Al2GaInN4 [R3m, no. 160] (biaxially strained by -2.4% in the (0001) plane) was studied in HSE06, where its computed band gap Eg equals 2.06 eV. Within DSH, CuScCl4 [I-4] is found to have a computed band gap Eg of 6.56 eV. HfBa2S2Se2 [I4/mmm, no. 139] was studied in HSE06, where its computed band gap Eg equals 1.44 eV. Zr3HfSSe7 [P3m1, no. 156] was studied in GW (G0W0 from r2SCAN), where its computed band gap Eg equals 1.17 eV. L12 Pt3V (-1% [111] uniaxial strain) was studied in HSE06, where its computed band gap Eg equals 0.00 eV. SnSi5 [P3m1, no. 156] (at the lattice parameters of GeSi5) was studied in HSE06 (remark: doubtful), where its computed band gap Eg equals 0.34 eV. Within HSE06, TiTaN2 [Pmma, no. 51] (at the lattice parameters of TaMoN2) is found to have a computed band gap Eg of 0.00 eV. Within evGW0@r2SCAN, CdCu2SiSeTe3 [Cm, no. 8] (-1% [100] uniaxial strain) is found to have a computed band gap Eg of 0.95 eV. Ba2SiO4 [Fddd, no. 70] (at the lattice parameters of Sr2SiO4) was studied in HSE06, where its computed band gap Eg equals 6.08 eV. Zn2HgSSe2 [Imm2, no. 44] was studied in HSE06, where its computed band gap Eg equals 1.38 eV. Au2CuY [I4/mmm, no. 139] (at the lattice parameters of YPtAu2) was studied in r2SCAN+SOC, where its computed band gap Eg equals 0.00 eV. Within r2SCAN, Pb3Mg2BaS6 [C2/m, no. 12] is found to have a computed band gap Eg of 1.48 eV. Within rMGGAC, Au2MgGeS2Se2 [C2, no. 5] is found to have a computed band gap Eg of 1.59 eV. Ga2Ag3Ca [Cmmm, no. 65] (biaxially strained by -1% in the (001) plane) was studied in HISS, where its computed band gap Eg equals 0.00 eV. Li3N [Pm-3m] was studied in MS-PBEl, where its computed band gap Eg equals 0.99 eV. When Li3N (P6/mmm) is measured, the band gap is 2.2 eV (300 K). PtZrGe [F-43m, no. 216] (under 4.5 GPa pressure) was studied in GLLB-SC, where its computed band gap Eg equals 1.58 eV. GaNaGeO4 [I-4, no. 82] was studied in SCAN, where its computed band gap Eg equals 3.99 eV. Within HISS, Ti2ZrS5Se [P3m1, no. 156] is found to have a computed band gap Eg of 0.63 eV. ZrHfCSb [P-6m2, no. 187] was studied in HSE03+SOC, where its computed band gap Eg equals 0.00 eV. Within HSE06, WAs2 [C2/m, no. 12] (biaxially strained by +2.4% in the (010) plane) is found to have a computed band gap Eg of 0.00 eV. Mg2ZnSi [Amm2] was studied in HSE06, where its computed band gap Eg equals 0.00 eV. Li2CaSiSTe3 [Cm, no. 8] was studied in evGW@r2SCAN, where its computed band gap Eg equals 2.70 eV. Within evGW@r2SCAN, Ca3N2 [P-3m1, no. 164] (biaxially strained by +2.4% in the (10-10) plane) is found to have a computed band gap Eg of 2.80 eV. Experimentally, unstrained Ca3N2 (α, anti-bixbyite, Ia-3) has a band gap of 1.55 eV. BaAgAuF6 [C2] was studied in HSE03 (remark: doubtful: this method may have relaxed the cell to another structure than the given one), where its computed band gap Eg equals 2.35 eV. Ga7P2As2Sb3 [R3m, no. 160] was studied in PBE0, where its computed band gap Eg equals 0.76 eV. Al2InNi3 [P4/mmm, no. 123] was studied in HSE12s, where its computed band gap Eg equals 0.00 eV. Within SCAN0, wurtzite CdS (+1.5% axial strain along [1-100] at fixed cross-section) is found to have a computed band gap Eg of 2.96 eV. In the lab, unstrained CdS (P63mc) shows a band gap of 2.42 eV. Within HSE06, Zn3BeSe4 [R3m, no. 160] is found to have a computed band gap Eg of 2.76 eV. Within HSE06, PdLaGe2Si [I4mm, no. 107] (biaxially strained by +1% in the (100) plane) is found to have a computed band gap Eg of 0.00 eV. Within r2SCAN, CuAgCoTi [P4mm, no. 99] (under 6 GPa pressure) is found to have a computed band gap Eg of 0.00 eV. Within r2SCAN+D3(BJ), Mo3S4SeTe [Cm, no. 8] is found to have a computed band gap Eg of 0.93 eV. Within SCAN0, TlLaS2 [R3m, no. 160] is found to have a computed band gap Eg of 3.43 eV.